Q: What does DFT (r2SCAN) give for G-lanthanum pyrosilicate?
A: The shear modulus is 41 GPa and the modulus of elasticity in tension is 107 GPa.

Task: estimate the DFT (r2SCAN) result for LaPd₃Y₄ (P4/mmm).
Answer: crystallographic density D_x 6.75 g cm⁻³, energy relative to competing phases 52 meV/atom, cohesive energy 4.73 eV per atom and density of states at the Fermi energy 0.75 per eV per atom

Q: What does r2SCAN+rVV10 give for B₂SZr₂ (P6₃/mmc)?
A: The cell volume per atom is 13.2 Å³/atom.

Q: What does r2SCAN+rVV10 give for As₂Ba₂Cd (Cmc2₁)?
A: The lowest optical phonon frequency ω_opt(Γ) is 58 cm^-1 and the highest phonon frequency at Γ with the non-analytical term correction is 191 cm^-1.

Task: estimate the DFT (r2SCAN) result for Ba₂O₆VY (Fm-3m).
Answer: formation energy from the elements -3.20 eV per atom

Q: What does DFT (r2SCAN) give for ilmenite-type magnesium metastannate (R-3)?
A: The ion-clamped dielectric constant (r²SCAN) is 3.57.

Q: What does r2SCAN+D4 give for alpha-hafnium nitride iodide (remark: or more)?
A: The m*_e along the heaviest axis is 50 m₀.

Q: What does the Bethe-Salpeter equation (on r2SCAN's bands) give for Mg₂O₆ScTa (R3) (gap: G0W0)?
A: The BSE binding energy of the lowest singlet exciton is 1.371 eV, the energy of the first bright exciton relative to the lowest singlet exciton is 55 meV, the total oscillator strength of the lowest bright exciton is 0.47 per nm³, the f_osc (first bright exciton, optimal polarization) is 0.7 per nm³ and the ΔE_ST is 185.7 meV.

Q: What does PBEsol, at 300 K with vibrations give for PtSiZr (Pnma)?
A: The V(300 K) from PBEsol including phonons is 16.19 Å³/atom.
In the lab, it shows a volume of 16.17 Å³/atom (295 K, diffraction).

Task: estimate the r2SCAN+rVV10 result for BiCs₃F₆ (Fm-3m).
Answer: cell volume per atom 25.1 Å³/atom

Q: What does DFT (r2SCAN) give for Pd4Cu3In (Im-3m)?
A: The r2SCAN resistivity of a square wire of width 8 nm at 300 K is 36.1 uOhm cm.

Task: estimate the r2SCAN+rVV10 result for copper monobromide-IV.
Answer: effective mass of electrons 0.27 m₀
When CuBr (phase not stated) is measured, the electron mass is 0.21 m_e (weighted average over directions).